Calculated properties

With HISS, we obtain for ZrTiW (Imma, #74) a calculated band gap of 0.00 eV. With AM05, we obtain for LaCuO2 (P6_3/mmc, #194) (remark: doubtful) a hole mass (harmonic mean over directions) of 1.914 m_e. With LC-ωPBE, we obtain for Ga3Al4P7 (I-4m2) a calculated band gap of 6.51 eV. Calculations on AlN (Fm-3m, #225) ((001) biaxial strain, ε∥ = +2.4%, ε⊥ = 0) with GLLB-SC yield a calculated band gap of 7.04 eV. Experimentally, unstrained AlN (phase not stated) has a band gap of 6.2 eV (298 K, second group's measurement, ±0.1 eV, optical absorption). With GGA-PBEsol, we obtain for CaGeN (P4/nmm, #129) (remark: doubtful) a resistivity times mean free path, ρλ (along c) of 105.1 10⁻¹⁶ Ω m². Calculations on Bi2S3 (C2/c) with rVV10 yield a volume of 28.5 Å³ per atom. In the lab, Bi2S3 (Pnma) shows a volume of 25.11 Å³/atom (diffraction). With GGA-PBEsol, we obtain for ordered Zn0.5Hg0.5O (C2/c, #15) ((001) biaxial strain, ε∥ = -4.5%, ε⊥ = 0) an energy relative to the unstrained cell of 53.58 meV/atom and a mean in-plane stress, positive in tension of -16.43 GPa. With OFR2, we obtain for La6Te4SO (C2/m, #12) (at a pressure of 8 GPa) (remark: doubtful: the cell isn't fully relaxed) a calculated band gap of 0.00 eV.